Li<sub>7</sub>Sn<sub>2</sub> in No. 65, neutral V<sub>Sn</sub> (next to 14 Li), calculated in a cell of 36 atoms by DFT-PBEsol => mean density of states in a window of roughly ±0.4 eV centred on E<sub>F</sub> 0.222 states/eV per atom
epsilon-FeSi(001) slab in No. 198, 4.4 Å thick layer by DFT-PBEsol (remark: doubtful) => avg. NN distance r<sub>NN</sub> 2.295 Å, film thickness (nucleus to nucleus) 2.920 Å, separation of the closest pair of atoms 2.279 Å
ilmenite-type LiNbO3 in R-3 by DFT-PBE (remark: doubtful: it includes the strain energy of another functional's geometry) => formation enthalpy -2.57 eV per atom [experiment: LiNbO3 (R3c): formation enthalpy -1338 kJ/mol]
PtPdSe<sub>2</sub>TeS, free-standing 2D crystal by DFT-r2SCAN => alloy formation energy referenced to the corresponding PtPdSe<sub>2</sub>S<sub>2</sub> and PtPdSe<sub>2</sub>Te<sub>2</sub> sheets 7.690 meV per atom
PtNiGeSi in P21/m, (010) surface, 5.4 Å film by DFT-PBEsol => workfunction 4.77 eV
Zr<sub>8</sub>SiCN<sub>6</sub> in No. 12 by DFT-PBEsol => mean density of states in a window of roughly ±0.4 eV centred on E<sub>F</sub> 0.323 states/eV per atom
ordered InSe<sub>0.75</sub>S<sub>0.25</sub> in No. 12, free-standing 2D crystal, number of layers: 2 by PBE+D3(BJ) => electron affinity χ 4.55 eV
ordered In<sub>0.4</sub>Ga<sub>0.2</sub>Al<sub>0.4</sub>P in No. 8 by DFT-PBEsol => lattice parameter along the a axis 6.881 Å, lattice constant b 3.984 Å, lattice parameter c 16.41 Å, D<sub>calc</sub> 3.787 g/cm³, avg. NN distance r<sub>NN</sub> 2.393 Å, average distance between Ga and its 4 nearest neighbours 2.394 Å
C in No. 166, free-standing 2D crystal, number of layers: 3 by DFT-HSE06 (remark: doubtful) => workfunction 4.34 eV [experiment: C (graphene monolayer, P63/mmc): work function 4.47 eV (monolayer, UPS)]
Ge2Se3S in P1 by MACE-MPA-0 (machine-learned potential) (remark: doubtful: the cell and its end members may not have kept one structure) => E<sub>mix</sub> (ref. GeSe<sub>2</sub> and GeS<sub>2</sub>, both Fdd2) 2.892 meV per atom
ZrTe<sub>2</sub> in No. 164, neutral V<sub>Zr</sub>, Zr-rich limit, 27-atom supercell by PBE+D3(BJ) => formation enthalpy 4.37 eV
Si3C2Ge in Imm2, (100) surface, 8.0 Å film by DFT-r2SCAN (remark: doubtful: it includes the strain energy of another functional's geometry) => surface energy σ 1.54 J/m^2
Sb<sub>2</sub>SeTe<sub>2</sub> in No. 160 by r²SCAN+D3(BJ) (remark: doubtful: it includes the strain energy of another functional's geometry) => formation enthalpy -0.15 eV per atom
hexagonal-diamond Ge, neutral V<sub>Ge</sub>, biaxially strained by +1.2% in the (0001) plane, supercell of 36 atoms, pure-element chemical potentials by MACE-MPA-0 (machine-learned potential) => formation enthalpy 2.09 eV [experiment: Ge (diamond cubic, Fd-3m): vacancy formation energy 2 eV (approximate, charged vacancies, quenching)]
zinc-blende ZnS in F-43m, neutral O interstitial, 32-atom cell by DFT-PBEsol => calculated width of the largest electronic gap close to E<sub>F</sub> 1.980 eV, calculated E<sub>LUMO</sub> − E<sub>HOMO</sub> 1.980 eV [experiment: undoped ZnS (zincblende, F-43m): band gap 3.8 eV (direct)]
Ta<sub>4</sub>CoNi in No. 97 by DFT-PBE => average volume per atom 15.6 Å³ per atom